DFT results

Zr$_{2}$ScN$_{3}$ (Immm) by DFT (r2SCAN) (remark: doubtful: it includes the strain energy of another functional's geometry) -> formation energy -2.10 eV/atom
ScSbTe$_{3}$, Zn$_{Sc}$ in a sheet, substitution level 1/4 by DFT (PBE) -> computed widest gap near the Fermi level 0.629 eV, computed gap between filled and empty levels 0.000 eV
Pt$_{2}$NiCd (C2/m), (010) surface, thickness t = 5.5 Å by DFT (LDA) -> mean distance to the nearest neighbour 2.539 Å, distance between the film's outermost nuclei 4.512 Å, shortest distance between two atoms 2.439 Å
Mo$_{2}$GaC MAX phase (P6$_{3}$/mmc) by DFT (PBEsol) -> density of states within about 0.4 eV of the Fermi level 0.573 states/eV per atom
VFeCoSi (F-43m) by PW91 -> density of states within about 0.4 eV of the Fermi level 0.619 states/eV per atom, spin polarisation near the Fermi level 66.99 %, largest spin moment on one atom 1.041 μB
Pt$_{3}$NiS$_{4}$ (Pmmm), (110) surface, thickness t = 9.0 Å by DFT (PBE) -> computed smallest direct gap 0.293 eV
W$_{2}$MoSi$_{6}$ (Fmmm), (100) surface, thickness t = 9.1 Å by BLYP (remark: doubtful: it includes the strain energy of another functional's geometry) -> surface energy 1.53 J/m2
ordered Mg$_{0.5}$Zn$_{0.5}$GeO$_{3}$ (R3) by DFT (LDA) (remark: doubtful: it includes the strain energy of another functional's geometry) -> formation energy -2.17 eV/atom
3R-MoSSe by hybrid DFT (HSE06) -> computed smallest direct gap 2.144 eV
In3Ga3P2Sb4 (Cm) by PBE+D3(BJ) (remark: doubtful: it includes the strain energy of another functional's geometry) -> formation energy -0.10 eV/atom
boron subphosphide (R$\bar{3}$m), (10$\bar{1}$1) surface, thickness t = 9.5 Å by optB88-vdW (remark: doubtful: it includes the strain energy of another functional's geometry) -> surface energy 3.44 J/m2
InTe (P63/mmc), sheet, 1 layer by hybrid DFT (HSE06) -> computed band gap 2.27 eV; vs experimental value: InTe (P63/mmc): band gap 2.1 eV (film, 1 layer, scanning tunnelling spectroscopy)
4H diamond (carbon) (P6$_{3}$/mmc), (0001) surface, H-capped slab of thickness 4.1 Å by HSEsol -> electron affinity 0.86 eV
ordered SnMo$_{0.5}$W$_{0.5}$O$_{5}$ (Pm) by DFT (r2SCAN) -> volume 15.9 Å³/atom
ordered Cd$_{0.5}$Zn$_{0.5}$Se (R3m) by PET-OMat-S (machine-learned potential) -> volume 26.7 Å³/atom
CsK3Cl4 (Pm-3m), neutral Cl vacancy (next to 6 K), 32-atom cell, from the pure elements by DFT (PBE) -> formation energy 4.43 eV